orthorhombic SnHgAg2Se4 (space group Pmn21) by hybrid DFT (HSE06) → computed smallest valence-to-conduction band separation at the same k-point 0.44 eV
rhombohedral KAsF6 (space group R-3) by PBE0 → computed smallest valence-to-conduction band separation at the same k-point 8.88 eV, ρ 3.14 g/cm³, signed distance to the hull of all other phases (positive above) -232 meV per atom
orthorhombic La4O3N2 (space group Cmcm) by DFT (PBE) → computed smallest valence-to-conduction band separation at the same k-point 1.29 eV
triclinic NbLiI2Br4 (space group P1) by HSEsol → computed smallest valence-to-conduction band separation at the same k-point 1.75 eV, ρ 4.35 g/cm³, signed distance to the hull of all other phases (positive above) 49 meV per atom
tetragonal AlLaO3 (space group I4/mcm) by DFT (r2SCAN) → computed smallest valence-to-conduction band separation at the same k-point 4.16 eV [lab value: AlLaO3 (perovskite, R-3c): band gap 5.6 eV]
cubic LaKO2 (space group Fd-3m) by hybrid DFT (HSE06) → computed smallest valence-to-conduction band separation at the same k-point 4.75 eV
cubic TaYRa2O6 (space group Fm-3m) by r²SCANh → computed smallest valence-to-conduction band separation at the same k-point 4.91 eV, ρ 8.78 g/cm³, signed distance to the hull of all other phases (positive above) -92 meV per atom
rhombohedral ZnIn2S4 (space group R3m) by HSEsol → computed smallest valence-to-conduction band separation at the same k-point 1.11 eV, ρ 4.47 g/cm³ [lab value: optical gap 2.99 eV (from a fit that assumes a direct allowed transition, at 91 K, by optical absorption, on a single crystal), density 4.38 g/cm³ ((III)a layered polytype)]
tetragonal ZnThSbN (space group P4/nmm) by hybrid DFT (HSE06) → computed smallest valence-to-conduction band separation at the same k-point 0.46 eV
tetragonal PbSO4 (space group I41/a) by DFT (PBE) → computed smallest valence-to-conduction band separation at the same k-point 3.87 eV
monoclinic V2CdO5Cl2 (space group C2/m) by hybrid DFT (HSE06) → computed smallest valence-to-conduction band separation at the same k-point 1.54 eV
tetragonal MgNa2I4 (space group I-4) by hybrid DFT (HSE06) → computed smallest valence-to-conduction band separation at the same k-point 4.72 eV
monoclinic LuPmO3 (space group Cm) by hybrid DFT (HSE06) (remark: 4f levels left out) → computed smallest valence-to-conduction band separation at the same k-point 5.35 eV
TlAgCdSe2 (space group P2/m) by hybrid DFT (HSE06) → computed smallest valence-to-conduction band separation at the same k-point 0.94 eV
PbFCl-type SrBrF by HSEsol → computed smallest valence-to-conduction band separation at the same k-point 6.31 eV, ρ 4.88 g/cm³, signed distance to the hull of all other phases (positive above) -51 meV per atom
monoclinic CaSr4O5 (space group C2/m) by hybrid DFT (HSE06) → computed smallest valence-to-conduction band separation at the same k-point 4.99 eV, ρ 4.75 g/cm³, signed distance to the hull of all other phases (positive above) 18 meV per atom
LiSr2ScSi2 (space group Pmc21) by hybrid DFT (HSE06) → computed smallest valence-to-conduction band separation at the same k-point 1.11 eV
La2ZrS5 (space group Pbam) by hybrid DFT (HSE06) → computed smallest valence-to-conduction band separation at the same k-point 0.93 eV
orthorhombic ReLi5N4 (space group Pmmn) by hybrid DFT (HSE06) → computed smallest valence-to-conduction band separation at the same k-point 4.08 eV
monoclinic HgIO3 (space group C2/m) by hybrid DFT (HSE06) → computed smallest valence-to-conduction band separation at the same k-point 3.62 eV, ρ 6.58 g/cm³, signed distance to the hull of all other phases (positive above) 73 meV per atom
Mg2AlTaN4 (space group P2/c) by hybrid DFT (HSE06) → computed smallest valence-to-conduction band separation at the same k-point 2.65 eV
orthorhombic CsHIF7 (space group Amm2) by DFT (PBE) → computed smallest valence-to-conduction band separation at the same k-point 4.57 eV
monoclinic Al2CaO4 (space group P21/m) by DFT (r2SCAN) → computed smallest valence-to-conduction band separation at the same k-point 5.36 eV
trigonal CaI2O6 (space group P-3) by hybrid DFT (HSE06) → computed smallest valence-to-conduction band separation at the same k-point 5.59 eV